* Zn3Pt4Si3 [P2/m]: PET-OMAD-S (machine-learned potential) (remark: without LO-TO splitting) ω_max(Γ) 387 cm⁻¹
* CoSi [Pnma]: RPBE electronic DOS g(EF) 0.624 states/eV per atom
* FeNi [P4mm], -1% (001) biaxial strain: PBE cell volume per atom 11.2 A^3/atom; vs lab value: unstrained FeNi (P4/mmm): volume 11.49 Å³/atom (diffraction)
* Co7Pd [Fmmm]: PET-OMat-S (machine-learned potential) B0 177 GPa
* YFe2 [P63/mmc], no spin: PBE density of states within about 0.4 eV of the Fermi energy 1.719 states/eV per atom
* BaFe2ZrO6 [R3]: PBE (remark: doubtful: it includes the strain energy of another functional's geometry) ΔEf -2.19 eV atom⁻¹
* W4SSe7 [P3m1], -1% biaxial strain in the (0001) plane: GFN1-xTB (tight binding) cell volume per atom 18.3 A^3/atom
* Fe4Co3Pt [P4/mmm], -1% biaxial strain in the (100) plane: PBE cell volume per atom 12.2 A^3/atom
* Ta2O5 [Cmmm]: PBE (remark: doubtful: it includes the strain energy of another functional's geometry) ΔEf -2.83 eV atom⁻¹; vs lab value: Ta2O5 (phase not stated): formation enthalpy -2091.6 kJ/mol (298 K)
* AlYO3 [Imma]: PBEsol largest Al–ligand distance in the first coordination shell 1.914 Å
* Sn3MgO4 [Cm]: HSE06 calculated bandgap energy 1.90 eV
* MoS2, nanosheet: PBEsol mean NN distance 2.391 Å, distance between the outermost atomic planes 3.118 Å, lattice parameter a 3.140 Å, avg. NN distance at the Mo site (6 neighbors) 2.391 Å